{"formula": "TaCa₂Tl₃S₆", "sg": "#12", "xc": "r²SCAN+rVV10", "n-type DOS effective mass [m_0]": 0.95, "conduction band effective density of states Nc at room temperature [cm^-3]": 2.3e+19, "spacing of the two lowest CBs [eV]": 0.20, "effective mass of a hole (m*h) [m_0]": 0.29, "m*_DOS,h [m_0]": 0.33, "effective density of states at the valence band edge at room temperature [cm^-3]": 4.8e+18}
{"formula": "Ca₂FeB₂O₆", "sg": "#2", "xc": "r²SCAN+U", "3d orbital population per Fe atom (occupied states)": 6.2, "mean energy of the filled iron 3d states measured from the valence band edge [eV]": -3.36, "2p orbital population per B atom (occupied states)": 1.1, "mean energy of the filled boron 2p states measured from the valence band edge [eV]": -6.12, "2p orbital population per O atom (occupied states)": 5.1, "mean energy of the filled oxygen 2p states measured from the valence band edge [eV]": -4.38}
{"formula": "RbMnF₄·H₂O", "sg": "#15", "observed": "volume 12.56 Å³/atom (diffraction)", "xc": "r²SCAN+U", "cell volume per atom [Å^3/atom]": 12.7}
{"formula": "Y₃Ca₂S₆", "sg": "#12", "xc": "r2SCAN meta-GGA", "incompressibility [GPa]": 61}
{"formula": "InNi₆Sb", "sg": "#25", "xc": "r2SCAN meta-GGA", "elastic constant C11 [GPa]": 299, "elastic constant C12 [GPa]": 122, "elastic constant C13 [GPa]": 138, "elastic constant C22 [GPa]": 270, "elastic constant C23 [GPa]": 149, "elastic constant C33 [GPa]": 258}
{"formula": "MgAg2Zn", "sg": "Fm-3m", "xc": "r2SCAN meta-GGA", "mean Bader charge on magnesium atoms [e]": 1.59, "mean Bader charge on silver atoms [e]": -0.83, "mean Bader charge on zinc atoms [e]": 0.06}
{"formula": "Hf2Rh5As", "sg": "Pbam", "xc": "r2SCAN meta-GGA", "interband part of Im ε(ω) at a photon energy of 3 eV": 19, "interband part of Im ε(ω) at a photon energy of 5 eV": 15}
{"formula": "Sc2Mg2Hf3", "sg": "Cmmm", "xc": "r2SCAN meta-GGA", "density of states at the Fermi level [per eV per atom]": 1.13}
{"formula": "Ca3Cu", "sg": "P4/mmm", "xc": "r2SCAN meta-GGA", "calcium 3d density of states at the Fermi energy per eV per calcium atom": 0.80, "copper 3d density of states at the Fermi energy per eV per copper atom": 0.055}
{"formula": "C₁₄H₁₈CuN₄O₁₄", "sg": "#2", "xc": "r²SCAN+rVV10", "elastic constant C24 [GPa]": 1.6, "elastic constant C25 [GPa]": 3.7, "elastic constant C26 [GPa]": 3.2, "elastic constant C34 [GPa]": 12.9, "elastic constant C35 [GPa]": 3.3, "elastic constant C36 [GPa]": 5.8}
{"formula": "IrGe", "sg": "#194", "xc": "r2SCAN meta-GGA", "width of the hyperbolic region [eV]": 0.00, "average interband ε₂ between 800 and 2500 nm": 15}
{"formula": "BiAu₁₀Sr", "sg": "#47", "xc": "r2SCAN meta-GGA", "density of states at the Fermi level [per eV per atom]": 0.32}